Computed values

SrSi [Cmcm, orthorhombic] / PBEsol / density 3.584 g/cm³ / mean distance to the nearest neighbour 2.845 Å / lattice constant a 4.753 Å / lattice constant b 11.26 Å / lattice constant c 4.006 Å / mean distance from the Sr site to its 15 nearest neighbours 3.615 Å [lab value: density 3.47 g/cm³ (CrB type (CaSi isotype), single crystal, X-ray density), a = 4.826, b = 11.337, c = 4.052 Å (on the paper's own axes)]
Sr2NbSnO6 [P4/mmm] / r2SCAN / density 5.982 g/cm³ / mean distance to the nearest neighbour 2.197 Å / lattice constant a 5.751 Å / lattice constant c 4.052 Å / mean distance from the Nb site to its 6 nearest neighbours 2.030 Å
BaSrTi2O6 [Fm-3m, cubic] / PBEsol / density 5.646 g/cm³ / mean distance to the nearest neighbour 2.134 Å / lattice constant a 7.885 Å / mean distance from the Ba site to its 8 nearest neighbours 2.788 Å
Sn3Si3C2 [P3m1] / PBEsol / density 5.505 g/cm³ / mean distance to the nearest neighbour 2.167 Å / lattice constant a 3.113 Å / lattice constant c 16.69 Å / mean distance from the Sn site to its first shell of neighbours 2.901 Å